First-principles data

At the PBEsol level, the (110) surface plane of CsCl-type GdCd (21.0 Å film) shows a theoretical band gap of 0.00 eV.
Measurements on GaInO3 (β-Ga2O3 type, C2/m) find a band gap of 3.3 eV (approximate). According to RPBE, GaInO3 [R-3, #148] has a theoretical band gap of 1.55 eV.
In experiments on ZrO2 (phase not stated), the band gap is 5.6 eV (nominal reported gap). According to PBE, ZrO2 [Pca21] has a theoretical band gap of 3.92 eV.
Experiment gives bulk Ga2O3 (β, C2/m) an optical gap of 4.7 eV (single crystal, (100) face, UV transmission). At the PBE+D3 level, the (100) surface plane of β-gallium oxide [C2/m, #12] (12.1 Å film) shows a theoretical band gap of 1.98 eV.
At the HSE06 level, W4S5Te3 [Cm, #8] shows a theoretical band gap of 1.10 eV.
According to HSEsol, W2MoSi6 [C222, #21] has a theoretical band gap of 0.32 eV.
Measurements on Mg0.25Zn0.75O (alloy, wurtzite, P63mc) find a band gap of 3.8 eV (film, 300 K, optical absorption). At the PBE0@PBE level, the (010) surface of MgZn3O4 [Cm] (6.5 Å film) shows a theoretical band gap of 4.33 eV.
When bulk CdSnO3 (perovskite) is measured, the band gap is 3.0 eV. At the optB88-vdW level, the (100) surface plane of cadmium metastannate (CdSnO3) [C2/m, #12] (11.6 Å film) shows a theoretical band gap of 0.73 eV.
At the HSE06@PBE level, the (100) surface plane of InGa2P2As [Imm2, #44] (8.1 Å film) shows a theoretical band gap of 1.93 eV.
In experiments on bulk HgSe (F-43m), the band gap is 0.0 eV (zero-gap material). According to LDA, the (110) surface plane of zinc blende mercury selenide [F-43m, #216] (10.9 Å film) has a theoretical band gap of 0.26 eV.
According to PBEsol, the (010) surface of SnSiO4 [P21212] (7.4 Å film) has a theoretical band gap of 1.68 eV.
At the HSE06@PBE level, Ba2SeSO6 [Pm, #6] shows a theoretical band gap of 5.15 eV.
At the LDA level, TaMn [Cmmm] shows a theoretical band gap of 0.00 eV.
According to HSE06@PBE, a sheet of Sb2Se2Te [R3m] (3 layers) has a theoretical band gap of 0.27 eV.
At the HSE06 level, Al5As2Sb3 [I-4m2, #119] shows a theoretical band gap of 1.50 eV.
At the HSE06 level, BeGeAsP [I212121, #24] shows a theoretical band gap of 1.36 eV.
According to PBE0@PBE, a 2D slab of Bi5SbTe9 [Cm, #8] (2 layers) has a theoretical band gap of 1.32 eV.
When SnS2 (hexagonal, P-3m1) is measured, the band gap is 2.3 eV. At the HSE06@PBE level, tin disulfide (SnS2) [I-42d, #122] shows a theoretical band gap of 2.90 eV.
In experiments on BN (P-6m2), the optical gap is 6.04 eV (deep-UV cryogenic micro-photoluminescence of the exciton). According to LDA, boron nitride (BN) [P-6m2, #187] has a theoretical band gap of 4.16 eV.
When bulk BP (zinc blende, F-43m) is measured, the band gap is 2.0 eV. At the rSCAN level, the (10-10) surface of wurtzite BP [P63mc] (8.3 Å film) shows a theoretical band gap of 0.86 eV.
According to HSE06@PBE, a 2D slab of Pb2SO has a theoretical band gap of 2.17 eV.
As measured, bulk HfS2 (P-3m1) has a band gap of 1.9 eV. At the LDA+SOC level, a 2D slab of hafnium disulfide (HfS2) [P63/mmc, #194] (4 layers) shows a theoretical band gap of 0.26 eV.
At the vdW-DF-cx level, GeSi2 [C2/m, #12] shows a theoretical band gap of 0.50 eV.
At the HSE06@PBE level, the (11-20) surface plane of HgMgTe2 [R3m, #160] (6.9 Å film) shows a theoretical band gap of 1.98 eV.
At the HSE06 level, a 2D slab of WZrSe4 shows a theoretical band gap of 0.00 eV.
At the HSE06@PBE level, BiSb3Se2Te4 [Cm, #8] shows a theoretical band gap of 0.36 eV.
At the HSE06 level, a sheet of Tl2O [R-3m] (2 layers) shows a theoretical band gap of 1.27 eV.
According to rev-vdW-DF2, the (010) surface of Ga2S2Se [Cc] (9.8 Å film) has a theoretical band gap of 1.41 eV.
At the HSE06 level, BaScAlB2O7 [R3, #146] shows a theoretical band gap of 6.17 eV.
Measurements on bulk NaF (Fm-3m) find a band gap of 11.5 eV. At the PBEsol level, the (001) surface plane of rock salt sodium fluoride [Fm-3m, #225] (11.7 Å film) shows a theoretical band gap of 5.76 eV.
At the HSE06@PBE level, TeSeO6 [C2, #5] shows a theoretical band gap of 3.94 eV.
At the LDA level, the (001) surface plane of Ni2Cu3 [C2/m, #12] (3.9 Å film) shows a theoretical band gap of 0.00 eV.